Calculated properties

Calculations on the Pb_Sc defect (site 1 of 2) in GaSc3O6 (No. 148) (1 in 12) with AM05 (remark: doubtful: it includes the strain energy of another functional's geometry) yield a substitution energy E_sub of 7.50 eV.
Calculations on a sheet of 1T-HfS2 (3 layers) with r²SCAN+D3(BJ) yield a calculated Eg^dir of 2.311 eV.
Calculations on TlSe-type TlInSe2 with MACE-MPA-0 (machine-learned potential) yield a volume of 30.2 Å3/atom. Experimentally, it has a volume of 27.90 Å³/atom (diffraction).
Calculations on a sheet of AsSbSeTe2 (No. 160) (2 layers) with PW91 (remark: doubtful) yield a VBM depth below vacuum of 4.71 eV.
With HSE06@PBE, we obtain for a (100)-oriented surface of ferroelectric orthorhombic HfO2 (5.2 Å film) a VBM depth below vacuum of 8.66 eV.
Calculations on a neutral Te vacancy (site 5 of 7) in GeBiSb3Te7 (P3m1) (36-atom cell, from the pure elements) with rVV10 (remark: doubtful) yield a formation energy of 1.73 eV.
Calculations on CdMg3Se4 (P-43m) with DFT (PBE) yield a ΔEf of -1.09 eV/atom.
With rev-vdW-DF2, we obtain for a sheet of 2H graphite (C) (2 layers) (remark: doubtful: differences from other cells or methods may come from unequal k-meshes, smearings or other settings) an energy of cleavage of 0.42 J m-2.
With HSE06 hybrid DFT, we obtain for the neutral V_Al defect (site 1 of 3) in TiAl3O6 (No. 146) (40-atom cell) a net spin magnetisation per cell of 1 μB and a max. atomic spin moment ms of 0.220 μB.
With WC, we obtain for a (010)-oriented surface of SiGe2N4 (No. 11) (4.5 Å film) a VBM depth below vacuum of 5.94 eV.
With PBE+D3(BJ), we obtain for the neutral H_i defect in ordered Mo0.5W0.5STe (No. 187) (under -0.75% of biaxial strain in the (0001) plane (on the ordered crystal's own axes), 24-atom cell, from the pure elements) a formation energy of 0.18 eV.
With DFT (PBE), we obtain for a (010)-oriented surface of NbVP2 (No. 44) (6.6 Å film) an average nearest-neighbor distance ⟨dNN⟩ of 2.430 angstrom, a film thickness (nucleus to nucleus) of 5.516 angstrom and a separation of the closest pair of atoms of 2.354 angstrom.
With rSCAN, we obtain for ordered Sn0.5Ge0.25Si0.25O2 (No. 65) a calculated largest gap near EF of 2.085 eV and a calculated energy separation between the highest filled and lowest empty states of 2.085 eV.
With AM05, we obtain for TaMo2C3 (P-6m2) a density of states within about 0.4 eV of the Fermi energy of 0.382 states/eV per atom.
With DFT-LDA, we obtain for L12 TiPt3 (No. 221) (remark: doubtful) a density of states within about 0.2 eV of the Fermi energy of 0.375 states/eV per atom.
Calculations on a (001)-oriented surface of clinoenstatite-type MgGeO3 (10.3 Å film) with PBE+D3(BJ) yield an electron affinity (EA) of 4.74 eV.
Calculations on a (110)-oriented surface of TiMoFe2 (No. 123) (6.3 Å film) with DFT-LDA yield a density of states within about 0.2 eV of the Fermi energy of 0.943 states/eV per atom, a spin polarization around the Fermi energy of 3.37 % and a max. atomic spin moment ms of 1.109 μB.
With DFT (PBE), we obtain for TaNiAl2 (No. 119) a density of states within about 0.2 eV of the Fermi energy of 0.783 states/eV per atom and a mean magnitude of the group velocity on the Fermi surface of 3.232 10⁵ m/s.
Calculations on a (100)-oriented surface of Pt2Ni3 (No. 12) (7.5 Å film) with DFT (PBE) yield a calculated band gap of 0.00 eV.
With r2SCAN meta-GGA, we obtain for Si substituting for B in MgB2SnO6 (R-3) (12.5% Si) a length of lattice vector a of 4.763 angstrom, a c-axis length of 15.01 angstrom, an average bond length at the dopant site (3 nearest neighbors) of 1.614 angstrom and a relative variation of the volume per atom of 2.628 %.
Calculations on the Al_Si defect (site 2 of 2) in ordered Ge0.5Si2.5N4 (No. 82) (10% Al) with HSE06 hybrid DFT yield a calculated largest gap near EF of 4.557 eV, a calculated energy separation between the highest filled and lowest empty states of 0.000 eV, a net spin magnetisation per cell of 1 μB and a max. atomic spin moment ms of 0.071 μB.
Calculations on a (11-20)-oriented surface of ordered Cd0.5Zn0.5S (No. 160) (8.0 Å film) with PBEsol+D3(BJ) (remark: doubtful: it includes the strain energy of another functional's geometry) yield a surface energy per unit area of 0.61 J m-2.
With DFT (PBEsol), we obtain for S substituting for B (site 1 of 2) in FeNiB2 (Pmc21) (25% S) a density of states within about 0.4 eV of the Fermi energy of 0.637 states/eV per atom, a spin polarization around the Fermi energy of -35.40 %, a net spin magnetisation per cell of 2.721 μB and a max. atomic spin moment ms of 1.440 μB.
With PBE+D3(BJ), we obtain for the (11-20) surface of Al5PAs3Sb (R3m) (8.1 Å film) an electron affinity (EA) of 4.17 eV.